Simulation summary

Ge5SSeTe3 in R3m, rhombohedral
functional: r2SCAN+rVV10
cell volume per atom: 24.9 Å^3/atom

ZnCrO4 in Cmcm, temperature: 300
functional: Boltzmann equation in r2SCAN
average κL (r2SCAN, 300 K): 4.7 W/(m K)
worst-direction phonon thermal conductivity kph at 300 K (Boltzmann transport, r2SCAN): 3.72 W/(m K)
ratio of maximum to minimum directional lattice thermal conductivity at 300 K from the Boltzmann transport equation with the r2SCAN functional: 1.68
mean phonon Γ/ω at 300 K (r2SCAN BTE): 3.04 %
off-diagonal share of the lattice thermal conductivity at 300 K from r2SCAN Boltzmann transport: 7.56 %

Bi3S4 in R-3m, rhombohedral
functional: r2SCAN+D4
net transport spin polarization along the majority-spin direction: 0.00 %
rms group velocity of electrons at the Fermi energy: 5.23 10⁵ m/s
intraband plasma frequency for a-axis polarisation: 3.54 eV
ħω_p,b: 3.54 eV
ωp (E ∥ c): 0.88 eV
lowest plasma frequency ωp along any direction: 0.88 eV

ordered Sn0.5Ge0.5Te in R3m, rhombohedral
functional: r2SCAN
calculated density: 6.08 g cm⁻³
E_compound − E_competing phases: 35 meV per atom
cohesion energy: 3.05 eV per atom

B4CdN4 in P-6m2, hexagonal
functional: r2SCAN+rVV10, for the best-conducting or the mean polarisation
photon energy at which the interband ε2 reaches 1 for the best-conducting or the mean polarization: 1.21 eV
lowest plasmon energy ħω_p (highest-conductivity or averaged polarization): 1.14 eV

TiFe3Si2 in P-3m1
functional: r2SCAN
shear elastic modulus: 171 GPa
modulus of elasticity in tension: 419 GPa

Nb6Se8Sn in P-3, trigonal
functional: r2SCAN
cell volume per atom: 20.5 Å^3/atom

S3Sn13Te10 in R3, rhombohedral
functional: r2SCAN+rVV10
formation enthalpy: -0.30 eV per atom

Be3Te4Zn(1 0 0) surface in I-43m, cubic
functional: r2SCAN
E_surf: 0.77 J/m2

L12 Fe3Pt in Pm-3m, cubic
functional: r2SCAN
cell volume per atom: 13.1 Å^3/atom
measured: volume 12.97 Å³/atom (diffraction)

Ra8Sn3Bi in Pm-3m
functional: r2SCAN
cell volume per atom: 54.0 Å^3/atom

CuF4NO in Cc, monoclinic
functional: BSE on r2SCAN
X-ray linear dichroism (XLD) at the oxygen K edge: 13.99 Mb
redshift of the first oxygen K-edge peak from the conduction band onset by the Bethe-Salpeter equation: 4.6 eV

sulvanite-type Cu3Te4V in P-43m, cubic, temperature: 600, bands: hse06, carriers: holes, doping: 19
functional: AMSET without the carriers' screening of phonons (r2SCAN's bands fitted to HSE06's, with spin-orbit coupling)
thermoelectric power from AMSET for 10¹⁹ holes/cm³ at 600 K: 361 μV/K
maximum p-type power factor at 600 K from AMSET: 33.1 μW/(cm K²)
doping-optimised p-type AMSET power factor along the most favourable axis at 600 K: 33.1 μW/(cm K²)
ratio of the maximum p-type power factor along the best axis to the worst-axis power factor at the same carrier concentration (AMSET, 600 K): 1.0
peak p-type ZT at 600 K with an assumed lattice thermal conductivity: 1.14

CaCoN in P42/mmc, tetragonal
functional: r2SCAN
formation enthalpy: -0.72 eV per atom

Al3Ir2 in P-4c2, tetragonal, start: r²SCAN
functional: G0W0@r2SCAN
G0W0 electron lifetime at 2 eV: 12.0 fs
electron λ_inel (2 eV, G₀W₀): 5.6 nm
G0W0 quasiparticle lifetime of holes 2 eV below the Fermi level: 5.8 fs
hole λ_inel (2 eV, G₀W₀): 0.9 nm
electron λ_inel (5 eV, G₀W₀): 2.0 nm

MoNbO4 in P212121, orthorhombic, gap: own, wavelength: 589, thickness: 30
functional: r2SCAN+U
calculated energy of the absorption threshold above the fundamental gap: 0.03 eV
calculated Kane energy EP of the lowest direct interband transition: 0.10 eV
index of refraction n for 589 nm light: 2.58
optical anisotropy Δn (589 nm): 0.166

Al3Ti in I4/mmm, tetragonal
functional: r2SCAN
calculated density: 3.43 g cm⁻³
E_compound − E_competing phases: -68 meV per atom
cohesion energy: 4.30 eV per atom
DOS at the Fermi level: 0.31 per eV per atom
measured: Al3Ti (tetragonal, I4/mmm): density 3.37 g/cm³

C3Nb2Zr in Immm, orthorhombic
functional: linear response in PBEsol
dimensionless e-ph coupling constant: 0.62

In2LiRh in Fm-3m, cubic
functional: r2SCAN
calculated density: 8.35 g cm⁻³
cohesion energy: 3.45 eV per atom
DOS at the Fermi level: 0.348 per eV per atom

AlC2NSi2 in R3m, rhombohedral, temperature: 300
functional: HSE06
HSE06 κph(300 K) along the crystallographic c axis from the Peierls–Boltzmann equation: 228.28 W/(m K)

BrO4ThV in Cmcm, orthorhombic
functional: r2SCAN+rVV10
calculated density: 5.67 g cm⁻³
E_compound − E_competing phases: 9 meV per atom
cohesion energy: 6.49 eV per atom

CaPdO3 in Cmcm, start: r²SCAN, carriers: electrons
functional: G0W0@r2SCAN, with spin-orbit coupling where it matters, at 300 K
conduction-band density of states mass from G₀W₀: 5.22 m0

La2Pt2O7 in Fd-3m
functional: HSE06
calculated Eg: 2.50 eV

CrF2 in P42/mnm, tetragonal, temperature: 300
functional: HSE06
remark: without scattering by spins
κph at 300 K along the most thermally conductive direction, from the BTE at the HSE06 level: 21.50 W/(m K)
isotopically pure mean κL at 300 K (HSE06, BTE): 8.89 W/(m K)
a-axis lattice thermal conductivity at 300 K (BTE, HSE06): 2.55 W/(m K)
HSE06 phonon thermal conductivity in the b direction at 300 K from Boltzmann transport theory: 2.55 W/(m K)
HSE06 κph(300 K) along the crystallographic c axis from the Peierls–Boltzmann equation: 21.50 W/(m K)